Calculated properties

Formula; Symmetry; System; Functional; Remark; Result; experiment
tetragonal NiCoHfSi2; No. 119; -; GGA-PBEsol; -; magnetic moment 0.14 μB/atom; -
(100)-oriented orthorhombic LiP5 surface; No. 33; film thickness 15.8 Å; GGA-PBE; doubtful: the cells may differ in a second way, such as a distortion that only some of them made, so their differences needn't come from the stated change; electron affinity 3.80 eV; -
GeSb2SeTe3; -; neutral Te on the Se site in a sheet, 28-atom simulation cell; GGA-PBEsol; -; "theoretical widest gap near the Fermi level 0.329 eV; theoretical gap between filled and empty levels 0.329 eV"; -
(11-20)-oriented rhombohedral TiCs2Cl3Br3 surface; No. 160; film thickness 14.8 Å; HSE06 hybrid DFT; -; ionization potential 7.27 eV; -
quartz (SiO2); No. 154; (0001) surface, film thickness 7.3 Å; TPSS; -; electron affinity 4.68 eV; SiO2 (amorphous): electron affinity 0.9 eV (300 K, approximate)
TiBiScRuO6; R3; -; SevenNet-l3i5 (machine-learned potential); -; bulk modulus 142 GPa; -
3R-MoSSe; -; two-dimensional (2D) nanosheet, 4-layer; HSE06 hybrid DFT; doubtful: the step to a band edge, which was taken from another method's bands, may not hold here; theoretical band gap 0.22 eV; MoSSe (P3m1): optical gap 1.78 eV (film, 1 layer, 0 K, photoluminescence of the neutral exciton)
orthorhombic ordered Ge0.75Si0.25; No. 31; -; GFN1-xTB (tight binding); -; volume 23.7 Å³/atom; -
TlInSe2; I4/mcm; -; HSE06 hybrid DFT; -; theoretical smallest direct gap 0.829 eV; smallest direct gap 1.36 eV (TlSe type, single crystal, forbidden direct transition fit, optical absorption)
CuAl2-type NiZr2; -; Au substitutional on Ni, on 1 of 8 sublattice sites; GGA-PBE; -; substitution energy -0.10 eV; -
(100)-oriented monoclinic Ni2Co2Fe surface; No. 12; film thickness 3.5 Å; GGA-PBE; -; work function 4.18 eV; -
(11-20)-oriented trigonal Ga3As2Sb surface; No. 156; film thickness 8.3 Å; LAK; -; electron affinity 3.82 eV; -
(10-10)-oriented trigonal TaW2 surface; No. 164; film thickness 15.8 Å; GGA-PBE; -; density of states within about 0.2 eV of the Fermi level 0.704 states/eV per atom; -
WMoS2Se2; P-6m2; neutral O interstitial, 24-atom cell; PBE+D3(BJ); -; largest shift of a host atom 1.388 Å; -
PdSe; P63/mmc; (11-20) surface, 3.9 Å film; GGA-PBE; -; work function 4.72 eV; -
(010)-oriented monoclinic In2Au3Sb surface; No. 12; film thickness 5.2 Å; GGA-PBEsol; doubtful; density of states within about 0.2 eV of the Fermi level 0.359 states/eV per atom; -